DFT results

Crystal & Symmetry & System & measured & Theory & Remark & Result \\
\hline
C$_{4}$GeMoW$_{2}$ & P3m1, No. 156 & biaxial ε$_{∥}$ = +1%, (11$\bar{2}$0) plane & - & hybrid DFT (HSE06) & - & density of states within about 0.2 eV of the Fermi level 0.322 states/eV per atom; energy relative to the unstrained cell 2.800 meV/atom; mean in-plane stress, positive in tension 3.848 GPa \\
IrPt$_{2}$Zn & P4/mmm, No. 123 & - & - & HSE12s & - & density of states within about 0.2 eV of the Fermi level 0.495 states/eV per atom; mean Fermi velocity 6.390 10⁵ m/s \\
MgPb3Sn2Te6 & P3m1 & - & - & r2SCAN+SOC & - & volume 32.5 Å³/atom \\
AlBGa$_{2}$N$_{4}$ & P$\bar{4}$2m, No. 111 & - & - & DFT-PBEsol & - & calculated band gap 2.90 eV \\
ScInGaN3 & P3m1 & at 6 GPa & - & hybrid DFT (HSE06) & - & calculated band gap 2.88 eV \\
Hg5Se4Te & R3m & - & - & DFT (r2SCAN) & - & formation energy -0.23 eV/atom \\
ClNa & P4$_{2}$/mnm, No. 136 & - & ClNa (phase not stated): formation enthalpy -411.15 kJ/mol (from reaction enthalpies via Hess's law) & DFT (r2SCAN) & - & formation energy -1.98 eV/atom \\
Ag$_{3}$Co$_{2}$Ti$_{3}$ & P$\bar{6}$2m, No. 189 & - & - & DFT (LDA) & - & density of states within about 0.2 eV of the Fermi level 0.677 states/eV per atom \\
Mg$_{4}$NiRh & P4/mmm, No. 123 & - & - & DFT-PBEsol & - & calculated band gap 0.00 eV \\
HfN$_{4}$Nb$_{2}$Ta & P4mm, No. 99 & - & - & PET-OMat-S (machine-learned potential) & - & formation energy -1.17 eV/atom \\
BIn$_{2}$N$_{2}$P & Imm2, No. 44 & - & - & PET-OMat-S (machine-learned potential) & - & lowest optical phonon at the zone centre (negative if imaginary) 106.1 cm⁻¹ \\
NaPCO & R-3 & - & - & DFT (LDA) & - & calculated smallest direct gap 2.766 eV \\
AlAsC$_{2}$Zr$_{4}$ & P$\bar{6}$m2, No. 187 & in the unit cell of Zr$_{4}$SnC$_{2}$As & - & SG4 & - & density of states within about 0.2 eV of the Fermi level 0.501 states/eV per atom \\
LiAgGa2S4 & I-42m & - & - & GW (G₀W₀@r2SCAN) & - & calculated smallest direct gap 2.932 eV \\
GaO & Immm, No. 71 & - & - & DFT-PBEsol & - & calculated band gap 1.81 eV \\
GaGeLaY & C2, No. 5 & - & - & DFT-PBEsol & - & volume 24.5 Å³/atom \\
Lu4O & Pm-3m & - & - & DFT-PBEsol & - & formation energy -1.11 eV/atom \\
C$_{2}$Ta$_{3}$ & P$\bar{3}$m1, No. 164 & - & - & hybrid DFT (HSE06) & - & formation energy -0.68 eV/atom \\
RaMgPH & P3m1 & +1% biaxial strain in the (0001) plane & - & hybrid DFT (HSE06) & - & lowest optical phonon at the zone centre (negative if imaginary) 119.0 cm⁻¹ \\
Hf2ZnN & R-3m & +2.4% biaxial strain in the (0001) plane & - & hybrid DFT (HSE06) & without LO-TO splitting & highest zone-center phonon 510 cm-1 \\
Mo$_{2}$Nb$_{2}$SSe$_{7}$ & P3m1, No. 156 & - & - & r2SCAN+rVV10 & - & density of states within about 0.4 eV of the Fermi level 0.381 states/eV per atom \\
NbPt$_{2}$Zn$_{3}$ & P4/mmm, No. 123 & - & - & PET-OMat-S (machine-learned potential) & - & elastic constant C44 85.00 GPa; Poisson's ratio (Hill average) 0.342; longitudinal speed of sound in a polycrystal 4.262 km/s; transverse speed of sound in a polycrystal 2.090 km/s; elastic Debye temperature 281.8 K \\
Pt$_{3}$SSe$_{2}$Te$_{3}$ & R3, No. 146 & - & - & DFT (r2SCAN) & - & density of states within about 0.4 eV of the Fermi level 0.296 states/eV per atom \\
AlInP$_{2}$ & C2/m, No. 12 & - & - & PET-OMAD-S (machine-learned potential) & - & volume 18.1 Å³/atom \\
Br$_{6}$CdGe & R$\bar{3}$, No. 148 & - & - & DFT (r2SCAN) & - & lowest optical phonon at the zone centre (negative if imaginary) 44.22 cm⁻¹ \\
As$_{2}$CdPb & P$\bar{4}$m2, No. 115 & - & - & DFT (r2SCAN) & - & density 6.497 g/cm³; mean distance to the nearest neighbour 2.668 Å; lattice constant a 4.403 Å; lattice constant c 6.189 Å; mean distance from the Pb site to its 4 nearest neighbours 2.740 Å \\
As5P3 & P3m1 & - & - & DFT (LDA) & doubtful: it relaxed to a cell whose proportions differ from the given one's by over 8% & calculated band gap 0.00 eV \\
Cd$_{3}$O$_{4}$Zn & Pmmm, No. 47 & - & - & DFT (LDA) & - & density of states within about 0.2 eV of the Fermi level 0.128 states/eV per atom \\
Cd2Zn2TeS3 & Cm & - & - & PBEsol+D3(BJ) & doubtful: it includes the strain energy of another functional's geometry & formation energy -0.59 eV/atom \\
D03 Fe$_{3}$Ge & - & biaxially strained by +3% in the (110) plane, cell otherwise fixed & unstrained Fe3Ge (Fm-3m): saturation moment per atom 1.323 μB (saturation magnetisation) & DFT-PBEsol & - & magnetic moment 1.39 μB/atom \\
Mg$_{2}$N$_{3}$P & Cmc2$_{1}$, No. 36 & +1% [001] uniaxial strain & - & r2SCAN+D3(BJ) & - & lowest optical phonon at the zone centre (negative if imaginary) 239.4 cm⁻¹; mean electronic relative permittivity 3.959; long-wavelength refractive index (mean over directions) 1.990 \\
AuLa$_{2}$Si & Amm2, No. 38 & - & - & DFT (r2SCAN) & - & resistivity at 300 K 117.4 μΩ cm \\